DFT results

We ran SevenNet-l3i5 (machine-learned potential) on NaLiGa2Te4 (space group I-4) and found that its average volume per atom is 33 Å³ per atom. When MgAs₂O₆ (space group C2/m) is calculated with PET-OMat-S (machine-learned potential), the average volume per atom is 13 Å³ per atom. We ran PET-OMAD-S+D3(BJ) (machine-learned potential) on ilmenite-type magnesium metastannate (space group R-3) and found that its average volume per atom is 11 Å³ per atom. When ReSTe (space group P6₃mc) is calculated with PBE+rVV10L, the average volume per atom is 21 Å³ per atom. Experimentally, ReSTe (F-43m) has a volume of 21.11 Å³/atom (296 K, diffraction). We ran PET-OMat-S (machine-learned potential) on tantala (space group Pmmn) and found that its average volume per atom is 14 Å³ per atom. In the lab, Ta2O5 (Pmmm) shows a volume of 12.73 Å³/atom (diffraction). When Pb₃C₂Ge (space group P3m1) is calculated with PBE, the average volume per atom is 24 Å³ per atom. We ran PBE on BaCa2NSb (space group P4/mmm) and found that its average volume per atom is 27 Å³ per atom. We ran PBEsol on NiCuAl₂ (space group P4/mmm) and found that its average volume per atom is 12 Å³ per atom. We ran PBE on ZrSnSi₂SO₇ (space group Cm) and found that its average volume per atom is 13 Å³ per atom. We ran PBEsol on YCo3Ni2 (space group Cmmm) and found that its average volume per atom is 13 Å³ per atom. When Cu₃NbSe₂S₂ (space group Cmm2) is calculated with PBE, the average volume per atom is 22 Å³ per atom. We ran PBE on Cu2AlInW4O16 (space group C2) and found that its average volume per atom is 11 Å³ per atom.